At the HSE06 level, Zr6PdIn [Pm-3, #200] shows a polycrystalline Poisson's ratio ν (Hill average) of 0.320, a longitudinal wave velocity of the polycrystalline aggregate of 4.681 km s⁻¹, a S-wave velocity of the polycrystalline material of 2.408 km s⁻¹ and a Debye temperature from elastic wave velocities of 289.2 K.
According to LDA, Ca3AlN [Pm-3m, #221] has a polycrystalline Poisson's ratio ν (Hill average) of 0.216, a longitudinal wave velocity of the polycrystalline aggregate of 6.703 km s⁻¹, a S-wave velocity of the polycrystalline material of 4.035 km s⁻¹ and a Debye temperature from elastic wave velocities of 471.4 K.
According to HSE06, ZnTiF6 (zinc hexafluorotitanate) [Fm-3m, #225] has a polycrystalline Poisson's ratio ν (Hill average) of 0.328, a longitudinal wave velocity of the polycrystalline aggregate of 6.556 km s⁻¹, a S-wave velocity of the polycrystalline material of 3.316 km s⁻¹ and a Debye temperature from elastic wave velocities of 451.5 K.
According to PBEsol, Ba2GaNbO6 [Fm-3m] has a polycrystalline Poisson's ratio ν (Hill average) of 0.272, a longitudinal wave velocity of the polycrystalline aggregate of 6.467 km s⁻¹, a S-wave velocity of the polycrystalline material of 3.622 km s⁻¹ and a Debye temperature from elastic wave velocities of 511.3 K.
At the PBEsol level, LaInAl [P63/mmc, #194] shows a polycrystalline Poisson's ratio ν (Hill average) of 0.211, a longitudinal wave velocity of the polycrystalline aggregate of 4.530 km s⁻¹, a S-wave velocity of the polycrystalline material of 2.741 km s⁻¹ and a Debye temperature from elastic wave velocities of 307.9 K.
According to PBEsol, rock-salt ZnO [Fm-3m] has a polycrystalline Poisson's ratio ν (Hill average) of 0.335, a longitudinal wave velocity of the polycrystalline aggregate of 6.354 km s⁻¹, a S-wave velocity of the polycrystalline material of 3.164 km s⁻¹ and a Debye temperature from elastic wave velocities of 494.6 K. In the lab, ZnO (P63mc) shows a longitudinal speed of sound of 6340 m/s and a transverse speed of sound of 2945 m/s (single crystal, thickness shear mode). In the lab, ZnO (wurtzite, P63mc) shows a Poisson's ratio of 0.353 (Voigt average from measured single-crystal stiffnesses) and a Debye temperature of 416 K (extrapolated to 0 K).
According to r2SCAN, La3SnO [Pm-3m, #221] has a polycrystalline Poisson's ratio ν (Hill average) of 0.290, a longitudinal wave velocity of the polycrystalline aggregate of 4.186 km s⁻¹, a S-wave velocity of the polycrystalline material of 2.276 km s⁻¹ and a Debye temperature from elastic wave velocities of 255.7 K.
At the HSE06 level, V6RhSi [Pm-3, #200] shows a polycrystalline Poisson's ratio ν (Hill average) of 0.310, a longitudinal wave velocity of the polycrystalline aggregate of 7.209 km s⁻¹, a S-wave velocity of the polycrystalline material of 3.782 km s⁻¹ and a Debye temperature from elastic wave velocities of 537.1 K.
According to PBEsol, AgCu2Al [Pmm2] has a polycrystalline Poisson's ratio ν (Hill average) of 0.381, a longitudinal wave velocity of the polycrystalline aggregate of 4.740 km s⁻¹, a S-wave velocity of the polycrystalline material of 2.078 km s⁻¹ and a Debye temperature from elastic wave velocities of 293.6 K.
According to PBEsol, Co3NiCu2In2 [Fmmm, #69] has a polycrystalline Poisson's ratio ν (Hill average) of 0.331, a longitudinal wave velocity of the polycrystalline aggregate of 5.054 km s⁻¹, a S-wave velocity of the polycrystalline material of 2.538 km s⁻¹ and a Debye temperature from elastic wave velocities of 362.1 K.
According to r2SCAN, ordered SbTeSe0.5S0.5 [P-1, #2] has a polycrystalline Poisson's ratio ν (Hill average) of 0.287, a longitudinal wave velocity of the polycrystalline aggregate of 1.854 km s⁻¹, a S-wave velocity of the polycrystalline material of 1.013 km s⁻¹ and a Debye temperature from elastic wave velocities of 105.7 K.
According to PBEsol, half-Heusler LuNiSb [F-43m, #216] (at 8 GPa) has a polycrystalline Poisson's ratio ν (Hill average) of 0.262, a longitudinal wave velocity of the polycrystalline aggregate of 4.840 km s⁻¹, a S-wave velocity of the polycrystalline material of 2.749 km s⁻¹ and a Debye temperature from elastic wave velocities of 344.2 K. Experiment gives LuNiSb (F-43m) at ambient pressure a longitudinal speed of sound of 4.5 km/s (polycrystal, 295 K, ultrasonic pulse measurement) and a transverse speed of sound of 2.585 km/s (polycrystal, 295 K, ultrasonic pulse measurement).